DFT results

Q: What does AM05 give for FeIr<sub>3</sub> (space group P4/mmm)?
A: The density of states within about 0.4 eV of the Fermi level is 1.101 states/eV per atom and the largest spin moment on one atom is 2.267 μB.

Q: What does revTPSS give for Ba<sub>2</sub>BeN<sub>2</sub> (space group I4/mmm) (+1.5% uniaxial strain along [100], other dimensions held)?
A: The calculated smallest direct gap is 0.855 eV.

Task: estimate the DFT-r2SCAN result for Ga<sub>3</sub>AsSb<sub>2</sub> (space group Imm2).
Answer: calculated smallest direct gap 0.340 eV

Q: What does DFT-HSE06 give for Sn5PbC4Ge2 (space group P1)?
A: The volume is 19.9 Å³ per atom.

Q: What does DFT-PBEsol give for TaV2Ru3Co3Pt3 (space group P-1)?
A: The longitudinal speed of sound in a polycrystal is 6.028 km/s, the transverse speed of sound in a polycrystal is 3.458 km/s and the elastic Debye temperature is 485.8 K.

Task: estimate the DFT-HSE06 result for CuGaSeTe (space group Cc).
Answer: formation energy -0.52 eV per atom

Q: What does rVV10 give for AlGa<sub>5</sub>N<sub>3</sub>P<sub>3</sub> (space group Cm)?
A: The formation energy is -0.29 eV per atom.

Task: estimate the DFT-PBEsol result for Cd2BeS2Te (space group I-4m2).
Answer: volume 23.4 Å³ per atom

Task: estimate the DFT-PBEsol result for Cu<sub>2</sub>Al<sub>3</sub>GaO<sub>8</sub> (space group R-3m).
Answer: energy of mixing from CuAl2O4 and CuGa2O4 in the Fd-3m structure 3.385 meV/atom, Poisson's ratio (Hill average) 0.368, longitudinal speed of sound in a polycrystal 7.323 km/s, transverse speed of sound in a polycrystal 3.345 km/s and elastic Debye temperature 527.6 K

Q: What does PBE0 give for Ag<sub>2</sub>Cu<sub>2</sub>TiSe<sub>4</sub> (space group I-42m) (on the lattice of Ag2Cu2TiS4) (remark: without LO-TO splitting)?
A: The highest zone-center phonon is 366 cm⁻¹.

Q: What does r2SCAN0 give for Sr<sub>2</sub>ZrTiO<sub>6</sub> (space group C2/m)?
A: The calculated smallest direct gap is 5.313 eV.

Task: estimate the MACE-MPA-0 (machine-learned potential) result for Ba3Sc2ZrO9 (space group P-3m1) (+1.5% biaxial strain in the (11-20) plane) (remark: without LO-TO splitting).
Answer: highest zone-center phonon 641 cm⁻¹

Task: estimate the DFT-r2SCAN result for ZrV2C2 (space group Immm) (on the lattice of TiV2C2) (remark: without LO-TO splitting).
Answer: highest zone-center phonon 744 cm⁻¹

Task: estimate the r2SCAN+rVV10 result for ZrRu<sub>2</sub>N<sub>3</sub> (space group P4/mmm).
Answer: density of states within about 0.4 eV of the Fermi level 0.624 states/eV per atom, spin polarisation near the Fermi level -43.70 % and largest spin moment on one atom 1.084 μB

Q: What does TASK give for Cs<sub>2</sub>NaInCl<sub>4</sub> (space group P2/m)?
A: The hole mass (harmonic mean over directions) is 1.576 m_e.

Task: estimate the rVV10 result for Sb<sub>4</sub>Se<sub>4</sub>Br<sub>3</sub>Cl (space group P3m1).
Answer: bulk modulus 27 GPa

Task: estimate the DFT-HSE06 result for Rb<sub>2</sub>PbZnF<sub>6</sub> (space group Fm-3m) (on the lattice of Rb2CdZnF6).
Answer: calculated band gap 5.39 eV

Q: What does DFT (LDA) give for Y<sub>2</sub>Ge<sub>2</sub>O<sub>7</sub> (space group C2/m)?
A: The volume is 13.4 Å³ per atom.
Experiment gives Y2Ge2O7 (P43212) a volume of 13.01 Å³/atom (295 K, diffraction).

Q: What does DFT-r2SCAN give for SrCd<sub>2</sub>F<sub>6</sub> (space group P-31m)?
A: The lowest optical phonon at the zone centre (negative if imaginary) is 56.07 cm⁻¹, the mean electronic relative permittivity is 2.217, the long-wavelength refractive index (mean over directions) is 1.489 and the birefringence (extraordinary less ordinary index) is -0.049.

Task: estimate the DFT (LDA) result for LiSe<sub>8</sub> (space group C2/m).
Answer: density of states within about 0.2 eV of the Fermi level 0.266 states/eV per atom

Q: What does DFT-PBEsol give for Zn2SiO4 (space group P-3m1) (remark: doubtful: two programs disagree under PBEsol)?
A: The lowest optical phonon at the zone centre (negative if imaginary) is 13.08 cm⁻¹.

Q: What does SCAN+rVV10 give for Cd<sub>6</sub>Te<sub>5</sub>Se (space group Cm) (remark: doubtful: it includes the strain energy of another functional's geometry)?
A: The formation energy is -0.47 eV per atom.

Q: What does sX-LDA give for ZrTiPt<sub>2</sub>Si<sub>2</sub> (space group P-4m2) (remark: doubtful)?
A: The electron effective mass is 0.86 electron masses.

Task: estimate the DFT-r2SCAN result for TaNi<sub>5</sub> (space group P-62m) (-4.5% uniaxial strain along [0001]).
Answer: lattice constant a 4.495 Å, lattice constant c 3.875 Å, density 11.62 g/cm³, mean distance to the nearest neighbour 2.432 Å, shortest distance from Ni to its first shell of neighbours 2.412 Å and longest distance from Ni to its first shell of neighbours 2.828 Å

Task: estimate the DFT-PBEsol result for Ti<sub>5</sub>MoAl<sub>2</sub>C<sub>4</sub> (space group P3m1).
Answer: formation energy -0.78 eV per atom

Task: estimate the DFT (LDA) result for ZnAlSbTe (space group R3m).
Answer: calculated smallest direct gap 1.077 eV

Task: estimate the DFT-r2SCAN result for Sc2SbSe (space group P4/mmm).
Answer: volume 23.2 Å³ per atom

Q: What does MS2 give for rock salt GaN (space group Fm-3m) (-3% biaxial strain in the (111) plane)?
A: The volume is 9.1 Å³ per atom.
Measurements on unstrained GaN (P63mc) find a volume of 11.52 Å³/atom (diffraction).

Q: What does MACE-MPA-0 (machine-learned potential) give for tetragonal MoB?
A: The volume is 10.4 Å³ per atom.
In experiments on MoB (I41/amd), the volume is 10.23 Å³/atom (diffraction).

Q: What does DFT-HSE06 give for WPd2 (space group Immm)?
A: The calculated band gap is 0.00 eV.

Task: estimate the DFT-PBEsol result for La2AsTe (space group P4/mmm) (remark: without LO-TO splitting).
Answer: highest zone-center phonon 179 cm⁻¹

Q: What does DFT-r2SCAN give for Ta<sub>3</sub>Nb<sub>4</sub> (space group I4/mmm) (-2.4% biaxial strain in the (001) plane)?
A: The lowest optical phonon at the zone centre (negative if imaginary) is 42.39 cm⁻¹.